monoclinic Na2NiSnO4 [P2/m], 120° spiral spin structure by DFT-HSE06 => calculated energy band gap 3.2 eV
rhombohedral HfNb3O6 [R-3] by PBEsol+DMFT => calculated energy band gap 0.8 eV
tetragonal In2AlS4 [I-4] by DFT-r2SCAN => calculated energy band gap 0.0 eV
hexagonal Ar (argon) [P63/mmc], pressure: 8 GPa by B3PW91 => calculated energy band gap 11.6 eV; vs measured: Ar (Fm-3m) at ambient pressure: band gap 14.2 eV (exciton series limit in absorption and reflection)